Computed values

* Cu2V2O7 [C2/m], +1.12% shear strain between [100] and [010]: PET-OMat-S (machine-learned potential) total energy per atom referenced to zero strain 0.045 meV atom⁻¹, τ_shear 0.093 GPa
* wurtzite AlP [P63mc], at 8 GPa: rSCAN volume per atom 19.0 Å3/atom
* Ge₂Pb₃Sn [P3m1]: DFT-PBE density 6.883 g/cm³, mean nearest-neighbour distance 2.811 Å, lattice constant a 4.603 Å, c lattice constant 11.64 Å, average Pb-site bond length (4 nearest neighbors) 2.908 Å
* Fe₄Ni₃Pt [Cmmm], uniaxially strained by +2% along [010]: DFT-PBE total magnetic moment per atom 1.63 μB per atom
* Cd6SSe4Te [P3m1]: PET-OMat-S (machine-learned potential) C44 13.07 GPa, polycrystalline Poisson's ratio ν (Hill average) 0.342, longitudinal wave speed c_L in a polycrystal 3.483 km s⁻¹, isotropic aggregate V_S 1.705 km s⁻¹, elastic-constant Debye temperature T_D 183.0 K
* InMnO₃ [P6₃/mmc], biaxially strained by -2.4% in the (0001) plane: DFT-PBEsol (remark: not the ground state) volume per atom 11.2 Å3/atom
* zinc blende GeSi [F4̄3m]: DFT-HSE06 computed E_g 1.09 eV; vs observed: Si0.5Ge0.5 (alloy, amorphous): optical gap 1.45 eV (film, hydrogenated a-Si,Ge:H, about 50 at.% Ge, glow discharge, Tauc plot)
* monoclinic NbO₄Y, at p = 5 GPa: DFT-r2SCAN volume per atom 11.9 Å3/atom; vs observed: NbO4Y (C2/c) at ambient pressure: volume 12.36 Å³/atom (diffraction)
* Au₂ClI [Amm2]: revPBE (remark: doubtful: it includes the strain energy of another functional's geometry) formation energy 0.20 eV per atom
* CrMo₃N₄ [C2/m], at p = 5 GPa: SevenNet-0 (machine-learned potential) volume per atom 9.6 Å3/atom
* In₂Lu₁₂V₃ [I4/mmm]: DFT-PBE total magnetic moment per atom 0.12 μB per atom
* CuGaAsBr [I212121], -1.5% uniaxial strain along [100]: DFT-PBE volume per atom 24.8 Å3/atom
* TiWTaC3 [P3m1]: DFT-PBEsol lattice constant a 3.085 Å, c lattice constant 7.552 Å, density 11.97 g/cm³, mean nearest-neighbour distance 2.173 Å
* MoN₂Ti [P6̄], biaxially strained by +1.5% in the (0001) plane: DFT-PBEsol electronic DOS in a window of about ±0.4 eV centered on the Fermi energy 0.186 states/eV per atom, total energy per atom referenced to zero strain 9.118 meV atom⁻¹, direction-averaged in-plane stress σ_ip (positive for tension) 9.583 GPa
* Li5CrGe2O8 [C2]: DFT-r2SCAN max. atomic spin moment m_s 2.820 Bohr magnetons
* Al₂Ga₃InN₆ [Pm], uniaxially strained by +1% along [010]: DFT-r2SCAN lattice constant a 5.545 Å, unit-cell parameter b 3.239 Å, c lattice constant 7.874 Å, density 5.425 g/cm³, mean nearest-neighbour distance 1.925 Å, d_min(Al–first shell) 1.884 Å